First-principles data

RuPtNi2Ge4 (Pm) (+0.75% biaxial strain in the (010) plane) was studied in LDA, where its lattice parameter along the a axis equals 5.634 Å, its length of lattice vector b equals 3.215 Å, its unit-cell parameter c equals 6.164 Å, its D_calc equals 10.47 g/cm3, its avg. NN distance r_NN equals 2.374 Å and its distance from platinum to the closest atom in its first coordination shell equals 2.437 Å.

BN (P-6m2) (+1.5% biaxial strain in the (0001) plane) was studied in rev-vdW-DF2, where its lattice parameter along the a axis equals 2.548 Å, its unit-cell parameter c equals 6.481 Å, its D_calc equals 2.261 g/cm3, its avg. NN distance r_NN equals 1.471 Å, its distance from boron to the closest atom in its first coordination shell equals 1.471 Å and its longest B–neighbour distance in the first coordination sphere equals 1.471 Å. In the lab, unstrained BN (phase not stated) shows a density of 2.27 g/cm³ (theoretical density). In the lab, unstrained BN (α-BN, graphite type, P-6m2) shows a = 2.504, c = 6.674 Å.

Within PBEsol, FeNiB (Fmmm, no. 69) (+3% [001] uniaxial strain) is found to have a lattice parameter along the a axis of 4.086 Å, a length of lattice vector b of 6.904 Å, a unit-cell parameter c of 7.352 Å, a D_calc of 8.028 g/cm3, an avg. NN distance r_NN of 2.108 Å and a distance from iron to the closest atom in its first coordination shell of 2.179 Å.

Mg6WTeO12 (R-3, no. 148) was studied in PBEsol, where its lattice parameter along the a axis equals 8.576 Å, its unit-cell parameter c equals 10.35 Å, its D_calc equals 4.909 g/cm3 and its avg. NN distance r_NN equals 1.953 Å.

Within PBEsol, MgCdSSe (Pmm2) (-0.5% uniaxial strain along [010]) is found to have a lattice parameter along the a axis of 4.167 Å, a length of lattice vector b of 4.147 Å, a unit-cell parameter c of 17.59 Å, a D_calc of 4.060 g/cm3, an avg. NN distance r_NN of 2.517 Å and a distance from magnesium to the closest atom in its first coordination shell of 2.461 Å.

Within PBE, Pb5CdTe6 (C2/m, no. 12) (+1.5% [010] uniaxial strain) is found to have a lattice parameter along the a axis of 23.67 Å, a length of lattice vector b of 4.665 Å, a unit-cell parameter c of 7.926 Å, a D_calc of 7.688 g/cm3, an avg. NN distance r_NN of 3.197 Å and a distance from cadmium to the closest atom in its first coordination shell of 3.109 Å.

Within PBE, HfCoGa5 (P4/mmm, no. 123) ((001) biaxial strain, ε = +0.5%) is found to have a lattice parameter along the a axis of 4.174 Å, a unit-cell parameter c of 6.606 Å, a D_calc of 8.453 g/cm3, an avg. NN distance r_NN of 2.583 Å, a distance from cobalt to the closest atom in its first coordination shell of 2.459 Å and a longest Co–neighbour distance in the first coordination sphere of 2.459 Å.

WTiO4 (Pmn2_1, no. 31) (pressure: 2 GPa) was studied in r2SCAN, where its lattice parameter along the a axis equals 2.849 Å, its length of lattice vector b equals 9.524 Å, its unit-cell parameter c equals 4.765 Å, its D_calc equals 7.596 g/cm3, its avg. NN distance r_NN equals 1.939 Å and its distance from oxygen to the closest atom in its first coordination shell equals 1.895 Å.

Within LDA, L10 iron platinum (P4/mmm, no. 123) ((001) biaxial strain, ε = -0.5%) is found to have a lattice parameter along the a axis of 2.647 Å, a unit-cell parameter c of 3.709 Å, a D_calc of 16.04 g/cm3, an avg. NN distance r_NN of 2.635 Å, a distance from iron to the closest atom in its first coordination shell of 2.635 Å and a longest Fe–neighbour distance in the first coordination sphere of 2.647 Å. When unstrained FePt (P4/mmm) is measured, a = 2.724, c = 3.72 Å (X-ray diffraction). When unstrained FePt (tetraferroplatinum, tetragonal, P4/mmm) is measured, the density is 15.16 g/cm³.

Within PBEsol, YPt2InP (P4/nmm) (at 5 GPa) is found to have a lattice parameter along the a axis of 4.311 Å, a unit-cell parameter c of 9.943 Å, a D_calc of 11.23 g/cm3, an avg. NN distance r_NN of 2.602 Å, a distance from platinum to the closest atom in its first coordination shell of 2.338 Å and a longest Pt–neighbour distance in the first coordination sphere of 2.622 Å.

Within PBE, Li2PbNAs (P4/mmm, no. 123) ((001) biaxial strain, ε = -1%) is found to have a lattice parameter along the a axis of 4.124 Å, a unit-cell parameter c of 4.756 Å, a D_calc of 6.363 g/cm3, an avg. NN distance r_NN of 2.296 Å, a distance from lead to the closest atom in its first coordination shell of 2.378 Å and a longest Pb–neighbour distance in the first coordination sphere of 2.378 Å.

Ba4Cr2O7 (Cmce) was studied in PBE+U, where its lattice parameter along the a axis equals 13.44 Å, its length of lattice vector b equals 5.768 Å and its unit-cell parameter c equals 11.29 Å.